Simulation summary

monoclinic C2N4O4Te3 [C2/c] / HSE06+D3 / theoretical Eg (direct) 1.345 eV
orthorhombic C4H10N2O4 [Pccn], biaxial ε∥ = +1%, (010) plane / rVV10 / cell volume per atom 8.6 Å3/atom; vs observed: unstrained C4H10N2O4 (Pccn): volume 8.60 Å³/atom (293 K, diffraction)